DFT results

VTiZrN3 [P-3m1], P-3m1 order with 33% unlike pairs
functional: optB88-vdW
calculated energy gap: 0.00 eV

AlInO3 [P63/mmc], at 6 GPa
functional: GGA-PBE
calculated energy gap: 2.36 eV

GeSi5 [C2/m], +1.2% biaxial strain in the (100) plane
functional: HSE06@PBE
calculated lowest direct band-gap energy E_dir: 0.967 eV

MnPS3 [C2/m], -4.5% uniaxial strain along [100], other dimensions held
functional: rev-vdW-DF2
maximum atom-resolved spin moment: 4.099 μB
strain energy: 14.03 meV per atom
applied uniaxial stress (σ > 0 for tension): -5.033 GPa
lab value: unstrained MnPS3 (C2/m): ordered moment = 4.43 μB (for Mn, by neutron diffraction)

Sr2PtSO6 [I4/m]
functional: GGA-PBE
cell volume per atom: 12.3 Å3/atom

Al2PAs [R3m]
functional: GGA-PBEsol
direction-averaged hole mass mh (harmonic mean): 0.279 mₑ
Voigt–Reuss–Hill shear modulus: 42.48 GPa
E_Hill: 108.1 GPa
C11: 144.2 GPa
C12: 51.22 GPa

InLiTe2 [P-4m2]
functional: WC
direction-averaged hole mass mh (harmonic mean): 0.292 mₑ

OsNa2Se4 [P-62m]
functional: r2SCAN meta-GGA
DOS near EF (about ±0.4 eV): 0.622 states/eV per atom

Al2AsN [F-43m]
functional: GGA-PBEsol
mass density: 3.639 g/cc
average nearest-neighbor distance: 2.085 Å
lattice parameter a: 10.14 Å
mean N-site bond distance (CN = 4): 2.050 Å

SnGeC4 [P3m1]
functional: r2SCAN meta-GGA
remark: doubtful: the gap is so narrow that the bands may be crossed or inverted
calculated lowest direct band-gap energy E_dir: 0.030 eV

alpha-BeCl2 [Ibam], +4.5% uniaxial strain along [001], other dimensions held
functional: PBE0@PBE
calculated energy gap: 8.55 eV

Hf2SnSrO6 [P4/mmm]
functional: GGA-PBEsol
remark: without LO-TO splitting
ω_max(Γ): 793 cm⁻¹

Föppl-structure LiO, -0.5% uniaxial strain along [11-20]
functional: GGA-PBEsol
ε(0): 8.9

Li3Na3Sb2 [P3m1]
functional: r2SCAN meta-GGA
calculated energy gap: 1.33 eV

Cu3GeTe [Pmmm]
functional: PET-OMAD-S (machine-learned potential)
lowest optical-branch frequency at the BZ center (negative for an imaginary mode): -101.2 cm⁻¹

MoB-type WB, -2% uniaxial strain along [110]
functional: r2SCAN meta-GGA
remark: doubtful: the average over energy may be far from the value at the Fermi level itself, and can even change the other way
DOS near EF (about ±0.2 eV): 0.285 states/eV per atom

RuCo2PdSi8 [Pmmm], at 16 GPa
functional: optB88-vdW
DOS near EF (about ±0.4 eV): 0.281 states/eV per atom

TiSeTe [P-3m1], -2% biaxial strain in the (0001) plane
functional: PBE+D3(BJ)
lattice parameter a: 3.493 Å
c: 13.12 Å
mass density: 6.095 g/cc
average nearest-neighbor distance: 2.611 Å
minimum first-shell coordination distance d_min of Te: 2.793 Å
first-shell Te bond distance (max.): 2.793 Å
lab value: unstrained TiSeTe (CdI2 type, P-3m1): density = 5.79 g/cm³ (X-ray diffraction)

ZnSiN2 [P3m1], +1.5% shear strain between [11-20] and [1-100]
functional: revPBE
calculated energy gap: 0.62 eV

AlZn [Pm-3m]
functional: PET-OMat-S (machine-learned potential)
heat of formation: 0.12 eV per atom

AlAuCu2 [Fm-3m]
functional: PET-OMat-S (machine-learned potential)
lowest optical-branch frequency at the BZ center (negative for an imaginary mode): 145.3 cm⁻¹

B3As2Sb [P3m1]
functional: GGA-PBEsol
remark: without LO-TO splitting
ω_max(Γ): 694 cm⁻¹

zinc-blende InP, -2.25% uniaxial strain along [110]
functional: HSE06@PBE
calculated lowest direct band-gap energy E_dir: 1.256 eV
lab value: unstrained InP (cubic (-43m), F-43m): band gap = 1.35 eV

WP [P-6m2]
functional: PW91
cell volume per atom: 14.8 Å3/atom
lab value: WP (Pnma): volume = 14.39 Å³/atom (diffraction)

CuCoTi2 [P4mm]
functional: GGA-PBEsol
lattice parameter a: 3.024 Å
c: 5.811 Å
mass density: 6.817 g/cc
average nearest-neighbor distance: 2.517 Å

MnNaO2 [P-1], -0.5% uniaxial strain along [001]
functional: GGA-PBE
maximum atom-resolved spin moment: 3.061 μB
strain energy: 0.125 meV per atom
applied uniaxial stress (σ > 0 for tension): -0.745 GPa
lab value: unstrained MnNaO2 (P-1): ordered moment = 2.92 μB (for Mn, neutron powder diffraction)

K2BiCPO7 [P21/m], +1.5% uniaxial strain along [100]
functional: optB88-vdW
remark: doubtful
direction-averaged hole mass mh (harmonic mean): 1.492 mₑ

HgZnSTe [R3m]
functional: DFT-LDA
cell volume per atom: 24.9 Å3/atom

MoCrO6 [Amm2], +0.75% biaxial strain in the (001) plane
functional: r2SCAN meta-GGA
lattice parameter a: 6.897 Å
b-axis length: 5.831 Å
c: 5.665 Å
mass density: 3.556 g/cc
average nearest-neighbor distance: 1.688 Å
minimum first-shell coordination distance d_min of Cr: 1.592 Å

Mg6SiO8 [P63mc]
functional: r2SCAN0
calculated lowest direct band-gap energy E_dir: 3.072 eV

Mn2TiSnO6 [R3], on the lattice of Mn2ZrSnO6
functional: r2SCAN meta-GGA
maximum atom-resolved spin moment: 4.506 μB

InLiO2 [P63/mmc]
functional: vdW-DF-C09
average electron effective mass: 0.30 mₑ